Formula  Space group  System  experiment  Method  Remark  Result
Pt2SiY(201) slab  Pnma  -  -  DFT (r2SCAN)  -  electron work function 4.1 eV
CuGa5O8(100) slab  F-43m  -  -  DFT (r2SCAN)  -  electron work function 3.8 eV
FeMn3Si4  R3  -  -  DFT (r2SCAN)  -  shear modulus 113 GPa; elastic modulus 282 GPa
Ge2S  Cmcm  -  -  hybrid DFT (HSE06)  -  calculated energy gap 0.4 eV
Ag5AlMg2(112) slab  P4/mmm  slab: large  -  RPBE  -  O adsorption energy (RPBE) -0.557 eV
TaPd6Cd  P4/mmm  (001) surface  -  RPA, on RPBE's structures  -  RPA adsorption energy of H -0.26 eV; RPA adsorption energy of CO -0.88 eV; atomic hydrogen adsorption energy minus CO adsorption energy within the random-phase approximation (RPA) 0.62 eV
Cu3Fe4LaO12  Im-3  -  volume = 10.25 Å³/atom (300 K, diffraction)  DFT (r2SCAN)  -  average volume per atom 10 Å^3/atom
columbite-type MgV2O6  Pbcn  -  -  SCAN  -  ρ_calc 4.11 g/cm^3
AlCdCuTe3  I-42d  -  -  an optimally tuned hybrid (PBE-based, with a spin-orbit correction)  -  calculated direct–fundamental bandgap difference (optimally tuned hybrid functional) 0.00 eV
Bi2SSe2  Pnma  -  -  hybrid DFT (HSE06)  -  calculated energy gap 1.5 eV
InGaN2  Pna21  (100) surface  -  DFT (r2SCAN)  -  surface energy per unit area 1.6 J/m^2
GaSi5Sn18Zr30  R-3m  -  -  DFT (r2SCAN)  -  E_f -0.8 eV atom⁻¹
holmium tritelluride  Cmcm  -  -  r2SCAN+rVV10  4f moments left out  total magnetic moment per atom 0.0 Bohr magnetons per atom
Heusler Au2HfIn  -  -  -  DFT (LDA)  -  total magnetic moment per atom 0.0 Bohr magnetons per atom
Co3AlSi5  Imm2  -  -  DFT (r2SCAN)  -  total magnetic moment per atom 0.0 Bohr magnetons per atom
Au11SrTl  C2/m  -  -  DFT (r2SCAN)  -  total magnetic moment per atom 0.0 Bohr magnetons per atom
In4AsP3  P-43m  -  -  hybrid DFT (HSE06)  -  calculated lowest direct bandgap 1.08 eV; calculated fundamental gap including spin–orbit effects 1.02 eV
C16Hf32O  R-3m  spin-unpolarized  -  DFT (r2SCAN)  -  average volume per atom 16 Å^3/atom
F48GeK8Li8Pb7  P312  -  -  PBE0  -  ρ_calc 3.92 g/cm^3; E_hull (compound itself excluded from the hull) 1 meV atom⁻¹
NiSc7Cr8Te8O48  P-1  -  -  r2SCAN+U  -  ρ_calc 5.34 g/cm^3; E_hull (compound itself excluded from the hull) 31 meV atom⁻¹; DOS at the Fermi level 0.20 per eV per atom
Cu16S32Si8SnZn7  Cm  -  -  r2SCANh  -  calculated energy gap 2.4 eV
Ta2FeAl3  P63/mmc  pair: Al Fe  -  PET-OMATPES, in a cluster expansion on structures that the potential relaxed and DFT didn't  -  ordering energy ΔE_ord (CE trained on ML potential energies) 4 meV atom⁻¹
fcc calcium  -  -  bulk modulus = 17.16 GPa (298 K)  DFT (r2SCAN)  -  bulk modulus B 18 GPa
black dioptase (copper metasilicate)  -  -  volume = 15.50 Å³/atom (diffraction)  r2SCAN+U  -  average volume per atom 16 Å^3/atom
As32BeMg8Si16Zn7  I-4  -  -  r2SCANh  -  calculated energy gap 1.9 eV
Li2SrPbO4  I-42m  (001) surface  -  DFT (r2SCAN)  -  ionization potential (IP) 5.3 eV
C-type lutetia  -  -  volume = 14.04 Å³/atom (diffraction)  hybrid DFT (HSE06)  -  average volume per atom 14 Å^3/atom
HfPd5(010) slab  Cmmm  -  -  DFT (r2SCAN)  -  adsorption energy of intact H2O (r²SCAN) -0.34 eV
AsBaRh  P63/mmc  -  -  r2SCAN+rVV10  -  E_surf for the lowest-energy termination of the most easily formed face 0.75 J/m^2
CdInPS  R3m  Na(Cd)  -  the study of a defect (r2SCAN+rVV10, against HSE06's band edges, with one trapped carrier's self-interaction removed)  -  E_f(defect) at E_F = (E_V + E_C)/2 for the most favorable chemical potentials 1.03 eV
olivine-type calcium orthogermanate  -  -  density = 3.53 g/cm³ (γ, olivine type)  DFT (r2SCAN)  -  ρ_calc 3.56 g/cm^3; E_hull (compound itself excluded from the hull) -34 meV atom⁻¹; cohesive energy of the solid 5.55 eV atom⁻¹
MgMnO6Ti2  R3  -  -  r2SCAN+U  -  ρ_calc 4.25 g/cm^3; E_hull (compound itself excluded from the hull) 3 meV atom⁻¹